PBEsol gives monoclinic scandium tantalate (space group No. 15) (-3.6% biaxial strain in the (001) plane, other dimensions held) (remark: without LO-TO splitting) a highest Γ-point phonon frequency of 856 cm-1. MACE-MPA-0 (machine-learned potential) gives anti-rutile dititanium nitride (-2% biaxial strain in the (110) plane) a volume per atom of 12.0 Å3/atom. Measurements on unstrained Ti2N (P42/mnm) find a volume of 12.37 Å³/atom (diffraction). LDA gives rhombohedral Ba-Au-Cu-Al compound Ba2AuCuAl6 (space group No. 166) a density of states within about 0.2 eV of the Fermi energy of 0.354 states/eV per atom. PET-OMat-S (machine-learned potential) predicts that tetragonal Hf-Nb-Ru-Cu compound Hf2NbRu2Cu (space group No. 99) has a minimum optical phonon frequency ω_min at the Γ point (imaginary modes negative) of 72.19 cm-1. optB86b-vdW predicts that rocksalt tantalum carbide (space group No. 225) (-1.6% biaxial strain in the (110) plane) has a density of states within about 0.2 eV of the Fermi energy of 0.308 states/eV per atom, a mean Fermi velocity ⟨vF⟩ of 9.525 10⁵ m/s, an orientationally averaged unscreened plasma frequency of 8.321 eV and a mean ρ0 × λ over crystal directions of 6.912 10⁻¹⁶ Ω m². Experimentally, unstrained TaC (Fm-3m) has a plasma energy of 7.9 eV (fit to optical phase data). PBEsol+D3 predicts that Ag4CuAu3Sb4 (space group I-42m) has a density of states within about 0.4 eV of the Fermi energy of 0.305 states/eV per atom. HSE06 gives SnSbAsO6 (space group P312) an enthalpy of formation of -1.25 eV/atom. HSE06 gives CdAu2Ag6Zn3 (space group C2/m) an enthalpy of formation of -0.09 eV/atom. PBEsol predicts that tetragonal Ti-Nb-W-Al compound Ti3Nb3W2Al4 (space group No. 139) has an enthalpy of formation of -0.22 eV/atom. PBEsol gives rhombohedral Zn5S4Se (space group No. 160) an enthalpy of formation of -0.79 eV/atom. HSE06+D3(BJ) predicts that triclinic AlBr2I (space group No. 2) (at 2 GPa) has a calculated band gap of 4.54 eV. sX-LDA predicts that Sr2MnO2Cl2 (space group I4/mmm) has a maximum spin magnetic moment on a single atom of 4.655 μ_B. SevenNet-l3i5 (machine-learned potential) gives In4GaP4Sb (space group R3m) a compression modulus of 55 GPa. HSEsol predicts that cubic Mn-Pd-Ga compound MnPd2Ga (space group No. 225) has a calculated band gap of 0.00 eV. PET-OMAD-S (machine-learned potential) gives monoclinic copper aluminum gallium sulfide (Cu4AlGaS6) (space group No. 8) (+1.2% biaxial strain in the (001) plane) a volume per atom of 18.0 Å3/atom. r2SCAN predicts that tetragonal GeSi3C4 (space group No. 115) (-1.5% uniaxial strain along [001]) (remark: without LO-TO splitting) has a highest Γ-point phonon frequency of 912 cm-1. r2SCAN predicts that Cd2PbSiPAs3 (space group P1) has a volumetric mass density of 5.689 g/cm³, a mean nearest-neighbour distance of 2.427 Å, a lattice parameter along the a axis of 5.983 Å, a unit-cell edge length b of 6.017 Å, a c-axis length of 7.161 Å and a Cd–neighbour distance averaged over the 4 closest atoms of 2.640 Å. r2SCAN predicts that Ca2Ag3Au3Ga4 (space group Imm2) has a volume per atom of 19.5 Å3/atom. PBEsol predicts that SrTiIrIn (space group F-43m) has a volume per atom of 19.1 Å3/atom. HSE06 gives Ti2TaCu6 (space group P6/mmm) a density of states within about 0.2 eV of the Fermi energy of 0.396 states/eV per atom. N12-SX gives CsVI6 (space group C2/m) a magnetization M of 0.04 Bohr magnetons per atom. r2SCAN gives trigonal LaY2NO2 (space group No. 164) an orientationally averaged unscreened plasma frequency of 3.306 eV, an intraband plasma energy for polarisation parallel to the basal plane of 3.542 eV, a free-carrier plasma energy in the c direction of 2.773 eV, a mean ρ0 × λ over crystal directions of 29.66 10⁻¹⁶ Ω m², a (ρλ)_ab of 25.90 10⁻¹⁶ Ω m² and an out-of-plane (c-axis) ρλ product of 41.83 10⁻¹⁶ Ω m². r2SCAN predicts that tetragonal Ta-V-W-Ru compound TaVWRu (space group No. 99) (remark: without LO-TO splitting) has a highest Γ-point phonon frequency of 308 cm-1. r2SCAN+D3(BJ) gives GeN (space group Pnnm) a low-frequency dielectric constant of 10.2. PBEsol gives trigonal lithium strontium selenide (Li2SrSe2) (space group No. 164) a calculated Eg^dir of 3.084 eV. PBEsol predicts that monoclinic Fe-Co-Cu compound FeCo3Cu2 (space group No. 10) (remark: without LO-TO splitting) has a highest Γ-point phonon frequency of 291 cm-1. HSE06 predicts that Sr2AlNbO6 (space group P4/mmm) (remark: doubtful: the cell's symmetry or starting geometry may have kept it from a lower structure) has a calculated band gap of 1.88 eV. HSE06 gives orthorhombic Zr-Au-Cu compound Zr2AuCu (space group No. 25) (remark: doubtful: it includes the strain energy of another functional's geometry) an enthalpy of formation of -0.26 eV/atom. SCAN+rVV10 predicts that triclinic MgGa2Se3Te (space group No. 1) has an electron effective mass m* of 0.20 m₀. r2SCAN gives MgCd2Sc6Zn3 (space group Cmmm) a density of states within about 0.4 eV of the Fermi energy of 0.776 states/eV per atom, a maximum phonon frequency at Γ (simulation cell) of 270.1 cm-1 and an energy relative to the composition-weighted average of MgSc2Zn and CdSc2Zn in their P4/mmm forms of -3.904 meV atom⁻¹. rev-vdW-DF2 predicts that orthorhombic barium calcium oxide (BaCa3O4) (space group No. 65) has a volume per atom of 15.6 Å3/atom. PBEsol predicts that cubic K3SeO4H (space group No. 215) has an enthalpy of formation of -1.19 eV/atom.